Calculated properties

Formula & Symmetry & System & Method & Remark & Result & experiment \\
\hline
Zr$_{8}$NO$_{2}$ & - & (10$\bar{1}$0)-oriented film, about 12 Å thick (on the ordered crystal's own axes) & vdW-DF & - & E$_{vac}$ − E$_{F}$ 2.62 eV & - \\
La2Cu3ZnSn4 & P-4m2 & - & r²SCAN & - & reflectance at 589 nm 55.71 %; optical constant n at 589 nm 3.308; extinction coefficient at 589 nm 3.364; optical constant n at 193 nm 1.109; extinction coefficient at 193 nm 2.250 & - \\
Mn$_{2}$Fe$_{3}$Pd$_{3}$Ni$_{2}$ & P4mm, No. 99 & (110) surface plane, 7.6 Å film & PBEsol & not the ground state & calculated VBM–CBM gap 0.00 eV & - \\
La$_{3}$Pt$_{7}$Ag$_{2}$ & C2/m, No. 12 & neutral lanthanum-site vacancy (20-fold site), 36-atom cell & PBEsol & - & DOS within ~0.4 eV of E$_{F}$ 0.561 states/eV per atom & - \\
YPd$_{4}$Al$_{3}$ & R$\bar{3}$m, No. 166 & neutral aluminum-site vacancy (7-fold site), 32-atom cell & r²SCAN & - & DOS within ~0.4 eV of E$_{F}$ 0.413 states/eV per atom & - \\
GeS2 & P42/nmc & Ru substituting for Ge, 1 in 8 & mBEEF & - & total magnetization of the cell 2 μB; maximum site-projected spin moment 0.976 μB & - \\
BaScCuTe3 & P21/m & (110) surface, 7.6 Å film & mBEEF & doubtful: it includes the strain energy of another functional's geometry & E$_{surf}$ 0.35 J/m^2 & - \\
HfTiN2 & R3m & neutral N vacancy (next to 3 Hf and 1 Ti), 28-atom cell & r2SCAN+SOC & - & DOS within ~0.4 eV of E$_{F}$ 0.379 states/eV per atom & - \\
MgCd$_{2}$S$_{3}$ & Immm, No. 71 & (001) surface plane, 11.3 Å film & BEEF-vdW & - & E$_{vac}$ − E$_{VBM}$ 5.67 eV & - \\
CsKMg$_{2}$Sb$_{2}$ & P4mm, No. 99 & - & PBEsol & - & C33 22.55 GPa; C44 7.78 GPa; Poisson's ratio ν$_{H}$ in the Hill approximation 0.244; isotropic aggregate V$_{P}$ 3.051 km s⁻¹; v$_{t}$ (polycrystal) 1.776 km s⁻¹; Debye temperature from elastic wave velocities 181.4 K & - \\
Zr$_{2}$AuAg & I4/mmm, No. 139 & substitutional platinum impurity at the gold site, 1 in 8 & SG4 & - & DOS within ~0.4 eV of E$_{F}$ 0.938 states/eV per atom & - \\
Sc$_{2}$MoSi$_{2}$ & P4/mbm, No. 127 & substitutional niobium impurity at the scandium site, 1 in 12 & r²SCAN & - & DOS within ~0.4 eV of E$_{F}$ 0.543 states/eV per atom & - \\
NiIn$_{3}$AuAg & I4/mmm, No. 139 & - & PBEsol & - & calculated VBM–CBM gap 0.00 eV & - \\
LiCrSe$_{2}$ & R$\bar{3}$m, No. 166 & (11$\bar{2}$0) surface plane, 3.7 Å film & HISS & - & maximum site-projected spin moment 3.219 μB & - \\
TiCo$_{7}$Ni & Imm2, No. 44 & - & SevenNet-0 (machine-learned potential) & - & heat of formation -0.10 eV per atom & - \\
K$_{2}$HgGeSe$_{4}$ & I$\bar{4}$2m, No. 121 & - & r²SCAN & - & cell length a 8.047 angstrom; cell length c 6.925 angstrom & - \\
Nb$_{2}$Zn$_{3}$Ga & R$\bar{3}$m, No. 166 & neutral zinc-site vacancy, 24-atom cell, from the pure elements & r²SCAN & - & formation energy E$_{f}$ 1.82 eV & - \\
Ta4VNi & Amm2 & - & r²SCAN & - & calculated VBM–CBM gap 0.00 eV & - \\
AuBi$_{2}$Sb & R$\bar{3}$m, No. 166 & (10$\bar{1}$0) surface plane, 3.7 Å film & EV93 & - & E$_{vac}$ − E$_{F}$ 3.80 eV & - \\
RuCoNi & C2/m, No. 12 & (100) surface plane, 20.9 Å film & PBEsol & - & E$_{vac}$ − E$_{F}$ 4.75 eV & - \\
Ca$_{2}$Pt$_{3}$CuAl$_{4}$ & P$\bar{4}$m2, No. 115 & neutral platinum-site vacancy (4-fold site), 30-atom cell, from the pure elements & r²SCAN & - & formation energy E$_{f}$ 2.45 eV & - \\
Nb$_{14}$WFe & P4/mmm, No. 123 & neutral niobium-site vacancy (site 4 of 5), 32-atom cell & LDA & - & DOS within ~0.4 eV of E$_{F}$ 1.129 states/eV per atom; spin polarization around the Fermi energy -3.27 %; maximum site-projected spin moment 0.976 μB & - \\
CaMg2Au2 & I4/mmm & Sr substituting for Ca, 1 in 5 & r²SCAN & - & cell length a 4.268 angstrom; cell length c 12.36 angstrom; mean dopant–neighbour distance over the 8 closest atoms 3.351 angstrom; volume change per atom 1.272 % & - \\
V$_{2}$W$_{3}$N$_{5}$ & Cm, No. 8 & neutral vanadium-site vacancy (site 1 of 2), 30-atom cell & r²SCAN & - & DOS within ~0.4 eV of E$_{F}$ 0.340 states/eV per atom & - \\
Ni$_{5}$Cu$_{7}$ & P3m1, No. 156 & substitutional manganese impurity at the copper site (site 6 of 7), 14.3% Mn & r²SCAN & - & cell length a 2.511 angstrom; cell length c 24.70 angstrom; mean dopant–neighbour distance over the 12 closest atoms 2.561 angstrom; volume change per atom 1.925 % & - \\
SrGeOSe2 & P212121 & - & BEEF-vdW & doubtful: it includes the strain energy of another functional's geometry & heat of formation -1.48 eV per atom & - \\
CaCuSb & P6$_{3}$/mmc, No. 194 & - & GAM & - & atomic volume 24.4 Å^3/atom & volume = 23.29 Å³/atom (diffraction) \\
KAcCl$_{4}$ & P4/mmm, No. 123 & - & HISS & - & B$_{0}$ 28 GPa & - \\
cobalt (Co) & P6/mmm, No. 191 & (0001) surface plane, 8.0 Å film & PBEsol & - & net magnetic moment μ 1.66 Bohr magnetons per atom & - \\
fluorite-type PtSn$_{2}$ & - & substitutional scandium impurity at the tin site, 1 in 16 & r²SCAN & - & DOS within ~0.4 eV of E$_{F}$ 0.324 states/eV per atom & - \\
silver(I) arsenate (Ag$_{3}$AsO$_{4}$) & P$\bar{4}$3n, No. 218 & substitutional titanium impurity at the arsenic site, 1 in 4 & LDA & doubtful: it includes the strain energy of another functional's geometry & ΔE$_{sub}$ -4.66 eV & - \\
Ti$_{3}$TaC & C2/m, No. 12 & substitutional nitrogen impurity at the carbon site, 1 in 6 & vdW-DF2 & doubtful: it includes the strain energy of another functional's geometry & ΔE$_{sub}$ -1.81 eV & - \\